CdSe2Zn [P3m1, No. 156], +1% uniaxial deformation along [0001] by PBE+D3(BJ) -> hole mass (harmonic mean over directions) 0.200 m_e, energy relative to the unstrained cell 0.650 meV/atom, uniaxial stress, positive in tension 0.795 GPa
WC-type MoN [P-6m2] by DFT-PBEsol -> density of states within about 0.2 eV of the Fermi level 0.532 states/eV per atom, mean Fermi velocity 6.369 10⁵ m/s
beta-InSe by r2SCAN+D3(BJ)-ATM (remark: without LO-TO splitting) -> highest zone-center phonon frequency 228 cm-1; vs experiment: highest zone-centre phonon = 226.7 cm⁻¹ (single crystal, Raman)
As2K2S6Sn [P-3, No. 147], uniaxially strained by +1.5% along [11-20], zero transverse strain by DFT-PBE -> energy relative to the unstrained cell 1.278 meV/atom, uniaxial stress, positive in tension 0.972 GPa